First-principles data

1. Heusler FeCo2Ge [Fm-3m]: DFT (PBEsol) net spin moment 1.34 Bohr magnetons per atom; vs expt.: saturation moment per atom 1.39 μB (at 4.2 or 5 K)
2. A7 elemental antimony: PET-OMat-S (machine-learned potential) V/N 32.0 Å³/atom; vs expt.: volume 29.96 Å³/atom (4 K, diffraction)